{"formula": "nickel gold fluoride (NiAuF6)", "sg": "R-3, No. 148", "xc": "r2SCAN+U", "volumetric mass density [g cm⁻³]": 6.12}
{"formula": "zinc nickel manganese fluoride (ZnNiMnF6)", "sg": "P42nm, No. 102", "xc": "r2SCAN+U", "current spin polarization P (maximized over direction) [%]": 0.0, "maximum altermagnetic splitting ΔE_max [eV]": 0.00, "average altermagnetic spin splitting [eV]": 0.000, "energy gain of the most stable altermagnetic configuration over the lowest non-altermagnetic one [meV per magnetic atom]": -0.8}
{"formula": "LiMn2GeN", "sg": "P4/mmm, No. 123", "xc": "DFT (r2SCAN)", "maximum local moment m_max [μB]": 3.07, "saturation magnetisation μ_0M_s [T]": 0.00, "absolute spin polarisation at the Fermi level [%]": 0.0, "ferromagnetic stabilization energy relative to the lowest competing magnetic order [meV per magnetic atom]": -122}
{"formula": "BaPt(CN)4", "sg": "P4/mmm, No. 123", "xc": "hybrid DFT (HSE06)", "computed VBM–CBM gap [eV]": 3.63}
{"formula": "Li7MgMoO6F3", "sg": "P312, No. 149", "xc": "DFT (r2SCAN)", "E_form [eV/atom]": -2.64}
{"formula": "ordered Ga0.25Al0.75N", "sg": "I-42m, No. 121", "xc": "hybrid DFT (HSE06)", "computed smallest direct band-gap energy Eg,dir [eV]": 4.62, "experimental value": "Ga0.25Al0.75N (alloy, wurtzite, P63mc): band gap = 5.25 eV (film, 300 K, deep-UV photoluminescence)"}
{"formula": "lithium thallium sulfide (LiTlS2)", "sg": "I-42d, No. 122", "xc": "r2SCAN+rVV10", "E_form [eV/atom]": -0.75}
{"formula": "SrSi2O2N2", "sg": "Cmc21, No. 36", "xc": "r2SCAN+rVV10", "magnetization M [Bohr magnetons per atom]": 0.00}
{"formula": "lead cerium chloride (PbCeCl6)", "sg": "P-31c, No. 163", "xc": "r2SCAN+rVV10", "volumetric mass density [g cm⁻³]": 3.87, "ΔE vs. competing phases [meV/atom]": 43, "E_coh per atom [eV/atom]": 3.86}
{"formula": "PbGeF8", "sg": "C2/m, No. 12", "xc": "r2SCANh", "computed smallest direct band-gap energy Eg,dir [eV]": 4.50, "volumetric mass density [g cm⁻³]": 5.22}
{"formula": "Tm-Ni-Al compound TmNiAl2", "sg": "Cmcm, No. 63", "xc": "DFT (PBE)", "average volume per atom [Å^3/atom]": 17.4}
{"formula": "Mn-Fe-Co compound MnFe2Co", "sg": "Fm-3m, No. 225", "xc": "DFT (r2SCAN)", "maximum local moment m_max [μB]": 3.31, "saturation magnetisation μ_0M_s [T]": 2.61, "absolute spin polarisation at the Fermi level [%]": 68, "ferromagnetic stabilization energy relative to the lowest competing magnetic order [meV per magnetic atom]": 104}
{"formula": "rubidium chromium hydride (RbCrH4)", "sg": "R3m, No. 160", "xc": "hybrid DFT (HSE06)", "Heyd–Scuseria–Ernzerhof (HSE06) energy gap Eg [eV]": 4.24}
{"formula": "thorium nickel antimonide (Th3Ni3Sb4)", "sg": "I-43d, No. 220", "xc": "DFT (r2SCAN)", "E_form [eV/atom]": -1.00}
{"formula": "lead lanthanum sulfide (PbLa2S4)", "sg": "I-42d, No. 122", "xc": "DFT (r2SCAN)", "bulk modulus K [GPa]": 68}
{"formula": "CrZrOF5", "sg": "Cmcm", "xc": "DFT (PBE)", "magnetization M [Bohr magnetons per atom]": 0.00}
{"formula": "double perovskite La2MnFeO6", "sg": "P21/c, No. 14", "xc": "a study of an altermagnet's splitting in HSE06 (with r2SCAN+U's k-mesh correction)", "mean AM spin splitting at the HSE06 level [eV]": 0.062}
{"formula": "Sr-Ga-Sn compound SrGaSn2", "sg": "P4/nmm, No. 129", "xc": "DFT (r2SCAN)", "average volume per atom [Å^3/atom]": 29.1}
{"formula": "Nb-Cu compound Nb7Cu6", "sg": "R-3m, No. 166", "xc": "DFT (r2SCAN)", "E_form [eV/atom]": 0.02}
{"formula": "Co(OH)2", "sg": "P-3m1", "case": "double counting: following, kelvin: 600", "xc": "PBEsol+DMFT at 600 K", "magnetic-ion character at the poorer band edge in DMFT, set to 0 if gapless or if a wide band determines the gap [%]": 0.0}
{"formula": "CaSc2ThO6", "sg": "R3", "xc": "hybrid DFT (HSE06)", "E_form [eV/atom]": -3.60}
{"formula": "Hf2Ta3C3Br", "sg": "P-3m1", "xc": "r2SCAN+rVV10", "volumetric mass density [g cm⁻³]": 12.69, "E_coh per atom [eV/atom]": 7.93, "DOS at EF [per eV per atom]": 0.294}
{"formula": "RaMn2ThO6", "sg": "P4/mmm", "xc": "r2SCAN+U", "average volume per atom [Å^3/atom]": 12.6}
{"formula": "RbClF4", "sg": "P4/mmm, No. 123", "xc": "r2SCAN+rVV10", "average volume per atom [Å^3/atom]": 19.6}